Calculated properties

Q: What does PBEsol give for Ti2Mo2C3N [#166]?
A: The DOS within ~0.2 eV of EF is 0.326 states/eV per atom, the Voigt–Reuss–Hill shear modulus is 195.4 GPa, the E_VRH is 486.6 GPa, the elastic modulus C11 is 584.2 GPa, the elastic modulus C12 is 182.2 GPa and the elastic modulus C13 is 192.7 GPa.

Task: estimate the HSE06 result for MnCoAl2 [#123] (remark: doubtful).
Answer: E_form -0.20 eV/atom

Task: estimate the EAM (force field) result for Co5Ni3Pt2 [#38].
Answer: mean atomic volume 11.5 A^3/atom

Task: estimate the RS-DDH result for BaCa3S4 [P4/mmm].
Answer: calculated energy gap 3.45 eV

Task: estimate the PBEsol result for NbCo2Cu [#139].
Answer: bulk modulus B 232 GPa

Task: estimate the r²SCAN result for Bi2TeO6 [#64] (-1% biaxial strain in the (100) plane).
Answer: cell parameter a 5.418 Å, lattice parameter b 16.48 Å, c-axis lattice parameter 5.333 Å, theoretical density 8.947 g cm⁻³, mean nearest-neighbour distance 2.056 Å and minimum distance from O to its nearest neighbors 1.865 Å

Task: estimate the TASK result for Cu3Si2GeP6 [#5].
Answer: DOS within ~0.4 eV of EF 0.311 states/eV per atom

Q: What does HSE06 give for Sn5Ge10Pb [#156]?
A: The calculated energy gap is 0.00 eV.

Q: What does HSE06 give for InS [I4/mmm] (at 0.5 GPa)?
A: The calculated lowest direct band-gap energy E_dir is 1.824 eV.
As measured, InS (β, orthorhombic) at ambient pressure has a smallest direct gap of 2.58 eV.

Task: estimate the rev-vdW-DF2 result for ZrTe2O6 [P-3m1].
Answer: mean atomic volume 17.0 A^3/atom

Q: What does PBEsol give for ordered GeSe0.25Te0.75 [#8] (+1.8% shear strain between [010] and [001])?
A: The strain energy per atom is 1.496 meV per atom and the τ is 1.070 GPa.

Q: What does r²SCAN give for HfTi3CrC5 [R3m] (-0.75% biaxial strain in the (0001) plane)?
A: The DOS within ~0.2 eV of EF is 0.281 states/eV per atom, the strain energy per atom is 2.144 meV per atom and the half-trace of the in-plane stress tensor (compression negative) is -4.280 GPa.

Q: What does ωB97X give for Cs2TaOBr5 [#107] (at 3 GPa)?
A: The calculated energy gap is 7.66 eV.

Q: What does MACE-MPA-0 (machine-learned potential) give for Pd2AgGe [#123]?
A: The elastic modulus C44 is 48.51 GPa, the ν_VRH is 0.392, the polycrystalline longitudinal sound velocity is 3.973 km s⁻¹, the transverse wave speed cT in a polycrystalline solid is 1.673 km s⁻¹ and the Debye temperature derived from elastic moduli is 223.9 K.

Task: estimate the PBEsol result for VFeCoGa [#216] (-0.8% uniaxial strain along [001]).
Answer: mean atomic volume 11.3 A^3/atom

Q: What does PBEsol give for FrAg3S2 [#164]?
A: The hole eff. mass (directional harmonic avg.) is 0.553 m₀, the Voigt–Reuss–Hill shear modulus is 7.49 GPa, the E_VRH is 18.83 GPa, the elastic modulus C11 is 34.53 GPa and the elastic modulus C12 is 12.83 GPa.

Task: estimate the WC result for AuNiSn [#189] (+1.6% biaxial strain in the (11-20) plane, other dimensions held).
Answer: calculated energy gap 0.00 eV

Task: estimate the PBEsol result for cubic inverse perovskite Ca3GeO (+3% biaxial strain in the (001) plane).
Answer: mean atomic volume 21.5 A^3/atom
Measurements on unstrained Ca3GeO (Pm-3m) find a volume of 21.14 Å³/atom (diffraction).

Task: estimate the PBEsol result for Sr3VN3 [Cmcm].
Answer: effective mass of electrons 0.98 m₀

Task: estimate the PBEsol result for TaCo4Cu [#216] (+1.5% biaxial strain in the (001) plane).
Answer: DOS within ~0.2 eV of EF 1.357 states/eV per atom, spin polarization near the Fermi level -53.99 %, maximum atom-resolved spin moment 0.769 Bohr magnetons, magnetocrystalline anisotropy energy (MAE, easy axis positive) 0.039 meV per atom, K_MCA (> 0 for an easy axis) 0.537 MJ/m³ and μ_orb of the most magnetic element 0.061 Bohr magnetons

Q: What does HSE06+BSE give for Ca2BO3F [#167] (on the lattice of Cd2BO3F)?
A: The exciton binding energy (lowest direct state) is 1.496 eV and the n_BSE(589 nm) is 1.466.

Q: What does r²SCAN give for Ta4Au [#69] (+1.6% biaxial strain in the (001) plane)?
A: The cell parameter a is 3.501 Å, the lattice parameter b is 4.642 Å, the c-axis lattice parameter is 22.34 Å, the theoretical density is 16.84 g cm⁻³, the mean nearest-neighbour distance is 2.818 Å and the minimum distance from Au to its nearest neighbors is 2.844 Å.

Q: What does LDA give for Pd2AuTe6 [#162]?
A: The E_form is -0.30 eV/atom.

Q: What does LDA give for Os4IrCoSi2 [#115]?
A: The mean atomic volume is 12.8 A^3/atom.

Q: What does rSCAN give for PdBiSe [#198] (remark: doubtful: it includes the strain energy of another functional's geometry)?
A: The E_form is -0.40 eV/atom.

Q: What does DD-RSH-CAM give for C2H7ClN4O5 [P21/c]?
A: The calculated lowest direct band-gap energy E_dir is 9.537 eV.

Task: estimate the HSE06 result for Sb4N6O [#58].
Answer: mean atomic volume 21.3 A^3/atom

Task: estimate the HSE12 result for ScOI [Pmmn].
Answer: effective mass of electrons 1.30 m₀

Q: What does MACE-MPA-0 (machine-learned potential) give for Ti3CoIr2Si3 [#156]?
A: The mean atomic volume is 16.2 A^3/atom.

Q: What does HSE06 give for VMn4Mo5 [#123]?
A: The DOS within ~0.2 eV of EF is 0.622 states/eV per atom.

Task: estimate the r²SCAN result for LaMn2SiN [#63] (+1.5% uniaxial strain along [100], other dimensions held).
Answer: total magnetic moment per atom 0.00 μ_B/atom

Q: What does HSE06 give for Ag4SeO5 [#87] (on the lattice of Ag4TeO5)?
A: The calculated lowest direct band-gap energy E_dir is 0.641 eV.